First-principles data

Y₃Sc₄N₇ in #166, ordered R-3m structure with 14% unlike-atom pairs by GGA-PBE (remark: doubtful: it includes the strain energy of another functional's geometry) => relative energy vs. R3m ordering 1.448 meV atom⁻¹
YTlOSe in #25 by GGA-PBE => volume 30 Å³ per atom
La₂AgZnSb₄ in #115 by DFT-LDA => volume 25 Å³ per atom
Y2ScAlO6 in P-6m2 by GGA-PBEsol => hole effective mass (harmonic mean over directions) 1.406 m₀
NbMoN₂ in #156, at a pressure of 2 GPa by GGA-PBE => D(E) averaged from about 0.2 eV below to about 0.2 eV above EF 0.613 states/eV per atom
NiBi₂SnO₆ in #8 by BLYP (remark: not the ground state; doubtful: it includes the strain energy of another functional's geometry) => formation energy from the elements -1.2 eV/atom
WS3 in P6/mmm by GGA-PBEsol => D(E) averaged from about 0.4 eV below to about 0.4 eV above EF 0.519 states/eV per atom
CeYCo₆B₄ in #191, (0001) in-plane biaxial strain of -1.5% by GGA-PBEsol => out-of-plane strain ε⊥ for the (0001) orientation 1.523 %
ScInO₃ in #155, uniaxial strain ∥ [1-100]: +1%, transverse dimensions constant by GGA-PBEsol => E(ε) − E(0) 1.092 meV atom⁻¹, uniaxial stress (tension positive) 2.879 GPa
CdGe₂SnO₅ in #156 by optB88-vdW => formation energy from the elements -1.1 eV/atom
rock-salt BaSe, (001) in-plane biaxial strain of +1.5% by GGA-PBEsol => low-frequency dielectric constant 14; vs experiment: unstrained BaSe (Fm-3m): static permittivity = 10.7
Al₃In in #139, (001) in-plane biaxial strain of -2% by GGA-PBEsol (remark: doubtful: the k-mesh, or the interpolation on it, may be too coarse) => minimum optical phonon frequency ω_min at the Γ point (imaginary modes negative) 111.7 cm^-1